Calculated properties

Formula  Symmetry  experiment  Functional  Remark  Result
rock-salt SrSe  -  volume = 30.23 Å³/atom (diffraction)  r2SCAN+rVV10  -  volume 30.4 A^3/atom
Tb$_{7}$MnBr$_{12}$  R$\bar{3}$  -  r2SCAN+rVV10  4f moments left out  max. atomic moment 2.85 Bohr magnetons; magnetization 0.00 T; FM stabilisation energy against the most favourable competing order -7 meV per magnetic atom